First-principles data

GGA-PBE predicts that a (0001)-oriented surface of β-Sn3N4 in P63/m (5.2 Å slab) has a surface energy of 1.56 J/m2.
r²SCAN predicts that ordered Zn0.5Hg0.5S0.5Te0.25Se0.25 in Pm (remark: doubtful: it includes the strain energy of another functional's geometry) has an energy of mixing from ZnHgSSe and ZnHgSTe in the P3m1 structure of 2.079 meV/atom.
HSE06@PBE predicts that an Al_Ga center (site 3 of 4) in ordered GaP0.25As0.75 in P3m1 (1 out of 16) has a calculated widest gap near the Fermi level of 1.212 eV and a calculated gap between filled and empty levels of 1.212 eV. Experiment gives GaP0.25As0.75 (alloy, F-43m) a band gap of 1.72 eV (film, photoluminescence).
GGA-PBE predicts that a (110)-oriented surface of AlZnV2 in P4/mmm (5.5 Å slab) has a surface energy of 2.13 J/m2.
GGA-PBEsol gives the (101) surface of tetragonal BaFe2As2 in I4/mmm (11.2 Å film) (remark: doubtful) a mean distance to the nearest neighbour of 2.474 Å, a distance between the film's outermost nuclei of 10.11 Å and a shortest distance between two atoms of 2.234 Å.
GGA-PBEsol predicts that a (11-20)-oriented surface of NbTiC2 in R-3m (9.3 Å slab) has a density of states within about 0.2 eV of the Fermi level of 0.362 states/eV per atom.
r²SCAN predicts that Bi substituting for Ge (site 2 of 3) in Ge3Si11 in Cm (1 in 6) has a calculated gap between filled and empty levels of 0.000 eV.
rev-vdW-DF2 gives PtZrSi in F-43m a calculated smallest direct gap of 1.893 eV.
r2SCAN+D3(BJ) gives a Ge_Al center in ordered In0.5Al0.25Ga0.25Te in P3m1 (1 out of 4) a lattice constant a of 4.200 Å, a lattice constant c of 17.58 Å, a mean distance from the doped site to its 4 nearest neighbours of 2.723 Å and a change in volume per atom of 0.259 %.
r²SCAN gives ordered Sn1.75Ge0.25SiC in Cm a volume of 18.5 Å³/atom.
GGA-PBEsol predicts that a neutral Va_Ta center in Ta4N5 in I4/m (tantalum-rich, 36 atoms/cell) has a defect formation energy of 2.79 eV.
GGA-PBEsol predicts that ordered Mg0.4Hg0.4Zn0.2Te in Cm has a lowest optical phonon at the zone centre (negative if imaginary) of 23.57 cm⁻¹.
GGA-PBEsol predicts that ordered Zr0.25Hf0.75O2 in C222 (remark: doubtful) has a hole mass (harmonic mean over directions) of 1.827 m_e.
PBE+D3(BJ) gives a Br_Se center in WSnS3Se in P3m1 (1 out of 4) a calculated widest gap near the Fermi level of 0.219 eV and a calculated gap between filled and empty levels of 0.000 eV.
PET-OMAD-S (machine-learned potential) predicts that ordered Cd0.25Mg0.5Zn0.25S0.75Se0.25 in Cm has an energy of formation of -1.02 eV/atom.
GGA-PBEsol gives a 2D form of ReMoSe4 in Cm (layer count 1) (remark: doubtful: it includes the strain energy of another functional's geometry) an energy of formation of -0.37 eV/atom.
HSE predicts that a (111)-oriented surface of fluorite CaF2 (15.7 Å slab) has an electron affinity of 1.08 eV.
GGA-PBEsol predicts that a Se_Cl center in CsHClF in Ima2 (1 out of 8) has a calculated widest gap near the Fermi level of 2.952 eV and a calculated gap between filled and empty levels of 0.522 eV.
rVV10 predicts that trigonal Se in P3121 has a highest zone-centre vibration of the computed cell of 217.0 cm⁻¹.
PET-MAD-S 1.6 (machine-learned potential) gives ordered W0.5Mo0.5SO in Cmmm a shear modulus (Hill average) of 95.08 GPa, a Young's modulus (Hill average) of 247.8 GPa, a highest zone-centre vibration of the computed cell of 610.3 cm⁻¹, a Poisson's ratio (Hill average) of 0.303, a longitudinal speed of sound in a polycrystal of 6.828 km/s and a transverse speed of sound in a polycrystal of 3.630 km/s.
PBE0@PBE gives a (100)-oriented surface of ordered Ga0.25Al0.75N in Pmn21 (6.3 Å slab) a calculated smallest direct gap of 4.531 eV. When Ga0.25Al0.75N (alloy, wurtzite, P63mc) is measured, the band gap is 5.25 eV (film, 300 K, deep-UV photoluminescence).
GGA-PBEsol predicts that a (100)-oriented surface of Cu4Co in C2/m (11.0 Å slab) has a net moment of 0.30 μB/atom.
GGA-PBEsol predicts that a neutral H_i center in Cd2BaSb2 in P-3m1 (30-atom simulation cell) has a density of states within about 0.4 eV of the Fermi level of 0.127 states/eV per atom.
MS2 gives a 2D form of PtS2 in P-3m1 (2 ML) an ionization energy of 5.71 eV.